DFT results

HSE06 predicts that tetragonal ordered Sn0.25Si0.75 [P-4m2, #115] has a calculated band gap of 0.8 eV. LDA (VWN) predicts that trigonal ZrSiC2 [P3m1, #156] (+1.2% axial strain in the [11-20] direction) has a calculated band gap of 0.9 eV. PET-OMat-S (machine-learned potential) gives sodium chloride (P = 6 GPa) (remark: doubtful) a mean lattice thermal conductivity at 300 K of 12.26 W/(m K) and a mean lattice thermal conductivity at 300 K with a single isotope of each element of 12.54 W/(m K). In the lab, NaCl (rock salt, Fm-3m) at ambient pressure shows a thermal conductivity of 7 W/(m K) (298 K). PBEsol predicts that antiperovskite MgCNi3 (ε_biax = -3% in the (001) plane) has a resistivity times mean free path, ρλ (along c) of 10.40 10⁻¹⁶ Ω m², an energy relative to the unstrained cell of 25.61 meV/atom and a mean in-plane stress, positive in tension of -13.70 GPa. PBEsol predicts that Al2PAs [P-4m2] (+1.5% biaxial strain in the (001) plane) has a bulk modulus of 75 GPa. PBE predicts that δ′-niobium nitride [P63/mmc, #194] (ε_biax = -1% in the (0001) plane) has a density of states within about 0.2 eV of the Fermi level of 0.189 states/eV per atom, a mean Fermi velocity of 4.628 10⁵ m/s, an energy relative to the unstrained cell of 4.825 meV/atom and a mean in-plane stress, positive in tension of -7.364 GPa. PBEsol gives trigonal W2Ti [P-3m1, #164] an energy of formation of -0.1 eV per atom. PBE predicts that NbGa3 [I4/mmm] has a density of states within about 0.2 eV of the Fermi level of 0.158 states/eV per atom and a mean Fermi velocity of 3.512 10⁵ m/s. PBEsol gives c-boron arsenide (ε_biax = +2.25% in the (001) plane) a shear modulus (Hill average) of 122.2 GPa, a Young's modulus (Hill average) of 275.0 GPa, an energy relative to the unstrained cell of 12.65 meV/atom, a mean in-plane stress, positive in tension of 6.460 GPa and a Poisson's ratio (Hill average) of 0.125. Experimentally, unstrained BAs (cubic, F-43m) has a Young's modulus of 388 GPa (single crystal) and a Poisson's ratio of 0.22. Experimentally, unstrained BAs (zinc blende, F-43m) has a shear modulus of 128 GPa (single crystal, from measured elastic constants). WC gives w-boron nitride (+2.25% shear, axes [11-20] and [0001]) a calculated smallest direct gap of 8.197 eV. In the lab, BN (hexagonal layered, P63/mmc) shows a smallest direct gap of 6.36 eV (film, 300 K, photocurrent excitation spectroscopy). EAM (force field) gives PtCu3 [P-6m2] a volume of 12 Å³ per atom. rev-vdW-DF2 predicts that wurtzite zinc sulphide has a hole mass (harmonic mean over directions) of 0.431 m_e. Experimentally, it has a hole mass of 0.49 m_e (in the basal plane, top).